First-principles data

According to PBEsol, monoclinic PtAgF<sub>4</sub> in C2/m (remark: doubtful) has a unit-cell parameter b of 6.660 Å and a c of 3.835 Å.
At the r2SCAN+D3(BJ) level, monoclinic C<sub>14</sub>H<sub>8</sub>N<sub>2</sub> in P2<sub>1</sub> (at 3 GPa) (remark: doubtful: two programs disagree under rVV10) shows a unit-cell parameter b of 11.26 Å and a relative change in volume ΔV/V<sub>0</sub> of -13.49 %. Experiment gives C14H8N2 (P21) a = 3.78, b = 11.368, c = 12.089 Å (single crystal, 173 K, single-crystal diffraction, on the paper's own axes).
According to r2SCAN+D3(BJ), C14H14N4O6 in P-1 (+3% uniaxial strain along [100]) has a unit-cell parameter b of 7.303 Å, a c of 12.35 Å, a density ρ of 1.663 g/cm3, a mean nearest-neighbour distance of 1.135 Å, a shortest O nearest-neighbour distance of 1.239 Å and a largest O–ligand distance in the first coordination shell of 1.269 Å. Measurements on C14H14N4O6 (P-1) find a = 3.671, b = 7.603, c = 12.478 Å (single crystal, 100 K, single-crystal X-ray diffraction, on the paper's own axes).
At the rVV10 level, triclinic C<sub>17</sub>H<sub>22</sub>B<sub>10</sub> in P-1 (at 1 GPa) shows a unit-cell parameter b of 11.52 Å, a density ρ of 1.338 g/cm3, a mean nearest-neighbour distance of 1.170 Å, a shortest B nearest-neighbour distance of 1.178 Å and a largest B–ligand distance in the first coordination shell of 1.190 Å. Experiment gives C17H22B10 (P-1) a = 6.971, b = 11.76, c = 12.98 Å (single crystal, 293 K, single-crystal X-ray diffraction, on the paper's own axes).
According to HSE06+D3, C4H10N4O2 in P-1 (at 1 GPa) (remark: doubtful: the cells may differ in a second way, such as a distortion that only some of them made, so their differences needn't come from the stated change) has a unit-cell parameter b of 7.788 Å and a c of 8.776 Å. Measurements on C4H10N4O2 (P-1) find a = 5.112, b = 7.944, c = 9.247 Å (295 K, X-ray diffraction, on the paper's own axes).
According to r2SCAN+rVV10, monoclinic PtTe<sub>2</sub>O<sub>8</sub> in C2/m (remark: doubtful: two programs disagree under rev-vdW-DF2) has a unit-cell parameter b of 6.303 Å.
According to HSE06+D3, orthorhombic CH<sub>4</sub>N<sub>2</sub>Se in Pmc2<sub>1</sub> (at 1 GPa) (remark: doubtful: two programs disagree under rVV10) has a unit-cell parameter b of 5.646 Å and a c of 7.312 Å.
At the r2SCAN level, TiNbRh6Pb4 in Cmmm (remark: doubtful) shows a unit-cell parameter b of 19.38 Å.
At the HSE06+D3 level, orthorhombic SbNO<sub>2</sub>F<sub>6</sub> in Cmmm (remark: doubtful: two programs disagree under rev-vdW-DF2) shows a unit-cell parameter b of 7.376 Å. In the lab, SbNO2F6 (Cmmm) shows a = 6.812, b = 7.352, c = 5.566 Å (150 K, X-ray diffraction, on the paper's own axes).
At the r2SCAN level, triclinic ScAu<sub>3</sub>O<sub>6</sub> in P-1 shows a unit-cell parameter b of 5.738 Å, a c of 5.855 Å and a density ρ of 8.969 g/cm3.
According to r2SCAN+D3(BJ), triclinic C<sub>4</sub>H<sub>10</sub>Se in P1 (+0.5% biaxial strain in the (010) plane) (remark: doubtful) has a unit-cell parameter b of 5.306 Å and a c of 10.62 Å.
At the r2SCAN+D3(BJ) level, triclinic C<sub>7</sub>H<sub>10</sub>N<sub>2</sub>O<sub>2</sub> in P-1 (at 6 GPa) shows a unit-cell parameter b of 5.704 Å, a c of 9.843 Å, a density ρ of 1.829 g/cm3, a mean nearest-neighbour distance of 1.118 Å, a shortest C nearest-neighbour distance of 1.074 Å and a largest C–ligand distance in the first coordination shell of 1.524 Å.
According to r2SCAN+D3(BJ), triclinic C<sub>8</sub>H<sub>6</sub>F<sub>3</sub>NO in P-1 (at 1.5 GPa) (remark: doubtful: two programs disagree under rVV10) has a unit-cell parameter b of 6.857 Å, a c of 10.70 Å and a relative change in volume ΔV/V<sub>0</sub> of -9.037 %.
At the r2SCAN+D3(BJ) level, orthorhombic CO<sub>2</sub> (carbon dioxide) in Cmce (at 0.5 GPa) (remark: doubtful) shows a unit-cell parameter b of 4.740 Å and a c of 6.409 Å.
At the r2SCAN level, monoclinic AgC<sub>5</sub>N<sub>6</sub>H<sub>3</sub> in P2<sub>1</sub>/c (-1.2% uniaxial strain along [001]) shows a unit-cell parameter b of 12.66 Å, a c of 14.33 Å, a density ρ of 2.623 g/cm3, a mean nearest-neighbour distance of 1.294 Å, a shortest H nearest-neighbour distance of 1.082 Å and a largest H–ligand distance in the first coordination shell of 1.085 Å. In experiments on AgC5N6H3 (P21/c), a = 3.546, b = 12.373, c = 14.679 Å (single crystal, single-crystal X-ray diffraction, on the paper's own axes).
At the HSE06+D3 level, CHN5O3 in Cc (-2.4% uniaxial strain along [001]) (remark: doubtful: two programs disagree under rVV10) shows a unit-cell parameter b of 9.302 Å. Experiment gives CHN5O3 (Cc) a = 7.995, b = 9.14, c = 6.227 Å (single crystal, 173 K, single-crystal X-ray diffraction, on the paper's own axes).
According to r2SCAN+D3(BJ), HBr phase III in Cmc21 (-1.2% biaxial strain in the (001) plane) has a unit-cell parameter b of 5.181 Å, a density ρ of 3.109 g/cm3, a mean nearest-neighbour distance of 1.450 Å, a shortest Br nearest-neighbour distance of 1.450 Å, a largest Br–ligand distance in the first coordination shell of 1.450 Å and a strain component in the direction normal to (001) of 0.816 %. When HBr (Cmc21) is measured, a = 6.12, b = 5.44, c = 5.614 Å (diffraction, on the paper's own axes). When unstrained HBr (cubic, Fm-3m) is measured, the density is 2.78 g/cm³ (100 K).
According to r2SCAN+D3(BJ), C34H28N4 in C2/m (remark: doubtful: two programs disagree under rVV10) has a unit-cell parameter b of 6.658 Å. Experiment gives it b = 6.837 Å (single crystal, 296 K, single-crystal X-ray diffraction, on the paper's own axes).
At the r2SCAN+D3(BJ) level, monoclinic ordered Zn<sub>0.25</sub>Hg<sub>0.75</sub>P<sub>2</sub> in C2/m (+1.5% biaxial strain in the (100) plane) shows a unit-cell parameter b of 6.672 Å, a mean nearest-neighbour distance of 2.292 Å, a shortest Hg nearest-neighbour distance of 2.472 Å and a largest Hg–ligand distance in the first coordination shell of 2.485 Å.
According to r2SCAN+D3(BJ), triclinic C<sub>9</sub>H<sub>6</sub>FeO<sub>8</sub> in P-1 has a unit-cell parameter b of 8.779 Å, a density ρ of 1.799 g/cm3, a mean nearest-neighbour distance of 1.174 Å, a shortest C nearest-neighbour distance of 1.084 Å and a largest C–ligand distance in the first coordination shell of 1.346 Å.
At the r2SCAN+rVV10 level, triclinic C<sub>10</sub>H<sub>14</sub>FeN<sub>4</sub>O<sub>12</sub> in P-1 (remark: doubtful: two programs disagree under rVV10) shows a unit-cell parameter b of 7.832 Å. Experimentally, it has a = 5.036, b = 9.626, c = 8.128 Å (292 K, X-ray diffraction, on the paper's own axes).
At the r2SCAN+D3(BJ) level, triclinic C<sub>10</sub>H<sub>2</sub>F<sub>4</sub>O<sub>2</sub>S in P-1 (at 2 GPa) (remark: doubtful: two programs disagree under rVV10) shows a unit-cell parameter b of 7.844 Å, a c of 10.30 Å and a relative change in volume ΔV/V<sub>0</sub> of -10.13 %. As measured, C10H2F4O2S (P-1) has b = 7.638 Å (single crystal, 120 K, single-crystal X-ray diffraction, on the paper's own axes).
According to r2SCAN, C14H18Br2I2N2 in P-1 has a unit-cell parameter b of 8.379 Å, a c of 8.627 Å, a density ρ of 2.115 g/cm3 and a mean nearest-neighbour distance of 1.290 Å. As measured, C14H18Br2I2N2 (P-1) has a = 7.578, b = 8.261, c = 8.58 Å (single crystal, 120 K, single-crystal X-ray diffraction, on the paper's own axes).
At the HSE06+D3 level, monoclinic SnHfBr<sub>6</sub> in C2/m (remark: doubtful: two programs disagree under rev-vdW-DF2) shows a unit-cell parameter b of 11.93 Å.
According to HSE06, orthorhombic CdH<sub>2</sub>F<sub>4</sub> in Fddd (remark: doubtful: two programs disagree under PBEsol) has a unit-cell parameter b of 10.02 Å and a c of 10.61 Å.
At the r2SCAN level, orthorhombic ordered LaAu<sub>2</sub>ZnAl<sub>0.5</sub>Ga<sub>0.5</sub> in C222 shows a unit-cell parameter b of 11.05 Å, a density ρ of 10.23 g/cm3, a mean nearest-neighbour distance of 2.725 Å and a largest La–ligand distance in the first coordination shell of 3.526 Å.
According to rVV10, monoclinic CH<sub>3</sub>Cl in P2<sub>1</sub>/c has a unit-cell parameter b of 8.565 Å, a c of 7.271 Å, a density ρ of 1.385 g/cm3, a mean nearest-neighbour distance of 1.236 Å, a β angle of the conventional unit cell of 109.4 ° and a shortest Cl nearest-neighbour distance of 1.815 Å.
At the r2SCAN level, monoclinic Au<sub>8</sub>In<sub>2</sub>Sb in C2/m shows a unit-cell parameter b of 13.06 Å, a c of 5.549 Å, a density ρ of 14.51 g/cm3, a mean nearest-neighbour distance of 2.814 Å and a β angle of the conventional unit cell of 131.4 °.
According to r2SCAN, Mg2Au2Ga in Immm (remark: doubtful) has a unit-cell parameter b of 5.585 Å.
At the r2SCAN+D3(BJ) level, CuO2F in C2221 (-3% biaxial strain in the (001) plane) shows a unit-cell parameter b of 6.095 Å, a c of 4.715 Å, a density ρ of 4.795 g/cm3, a mean nearest-neighbour distance of 1.595 Å, a shortest F nearest-neighbour distance of 1.892 Å and a largest F–ligand distance in the first coordination shell of 1.892 Å.
According to r2SCAN+D3(BJ), triclinic C<sub>6</sub>H<sub>16</sub>Cu<sub>2</sub>N<sub>2</sub>O<sub>12</sub> in P-1 (at 1.5 GPa) has a unit-cell parameter b of 7.145 Å, a density ρ of 2.288 g/cm3, a mean nearest-neighbour distance of 1.137 Å, a shortest O nearest-neighbour distance of 0.975 Å and a largest O–ligand distance in the first coordination shell of 1.280 Å.
At the r2SCAN level, orthorhombic Y<sub>3</sub>Co<sub>3</sub>Ge in Cmcm (remark: doubtful: two programs disagree under PBEsol) shows a unit-cell parameter b of 10.09 Å.